Computed values

| Compound | Symmetry | Case | Functional | Remark | Result | experiment |
|---|---|---|---|---|---|---|
| cadmium selenide (CdSe) | - | (10-10) film, thickness: approx. 11 Å | GGA-PBEsol | - | unit-cell edge length a 4.296 Å; b lattice parameter 7.012 Å; average nearest-neighbour interatomic distance 2.587 Å; thickness d from the bottommost to the topmost atom 9.265 Å | - |
| beta-ruthenium tetraphosphide | P-1, no. 2 | neutral P vacancy defect (VP) (site 1 of 6), in the phosphorus-rich limit, using a cell of 30 atoms | vdW-DF-cx | doubtful: it includes the strain energy of another functional's geometry | E_f 3.41 eV | - |
| HfNb3N4 | Imm2, no. 44 | - | PET-OMat-S (machine-learned potential) | without LO-TO splitting | ω_max(Γ) 642 cm^-1 | - |
| TiTaCN | R3m, no. 160 | (11-20) facet, film 4.6 angstroms in thickness | GGA-PBEsol | - | average nearest-neighbour interatomic distance 2.087 Å; film thickness t from the outermost nuclear positions 3.186 Å; min. internuclear distance 2.023 Å | - |
| Cd2SSe | P3m1 | neutral Se vacancy (site 3 of 3), 36-atom cell, from the pure elements | GGA-PBEsol | - | E_f 2.63 eV | - |
| MnP-type nickel monosilicide | Pnma, no. 62 | (001) facet, film 8.3 angstroms in thickness | GGA-PBE | doubtful: it includes the strain energy of another functional's geometry | surface energy γ 1.96 J m-2 | - |
| fcc copper | - | (111) facet, film 10.3 angstroms in thickness | LDA | - | mean density of states in a window of roughly ±0.2 eV centred on E_F 0.315 states/eV per atom | - |
| beta-cristobalite silica | Fd-3m, no. 227 | - | GGA-PBEsol | - | mean atomic volume 17.1 Å3/atom | volume 15.04 Å³/atom (diffraction) |
| SrLaI4 | - | (001) film, around 9 angstroms thick, outermost iodine swapped out for selenium | revPBE+D3(BJ) | - | work function Φ 3.37 eV | - |
| Na3HfF8 | Cmcm, no. 63 | neutral F vacancy defect (VF) (next to 2 F and 4 Na), supercell size: 24 atoms | AM05 | - | cell spin magnetic moment 1 μ_B; highest spin magnetic moment among all atomic sites 0.444 μ_B | - |
| TiNbCN | P4/mmm, no. 123 | neutral N vacancy defect (VN), vs. pure elements, 32 atoms/cell | r²SCAN | doubtful | E_f 2.87 eV | - |
| Al4CoRu3 | Im-3m, no. 229 | - | PET-MAD-S 1.6 (machine-learned potential) | - | mean atomic volume 12.8 Å3/atom | - |
| CrSb2 | Pnnm | (001) surface, 6.3 Å film | GGA-PBEsol | - | mean density of states in a window of roughly ±0.2 eV centred on E_F 0.585 states/eV per atom; spin polarization P close to the Fermi level 0.55 %; highest spin magnetic moment among all atomic sites 3.413 μ_B | - |
| Sn2PbGeSe4 | - | sheet | HSEsol | doubtful | conduction band minimum below the vacuum level 3.18 eV | - |
| TiSn2Se6 | C2/m, no. 12 | - | PBE+D3(BJ) | - | heat of formation -0.56 eV atom⁻¹ | - |
| platinum disulfide (PtS2) | P-3m1, no. 164 | sheet, layer count 2 | GGA-PBEsol | - | ionization potential (IP) 5.35 eV | - |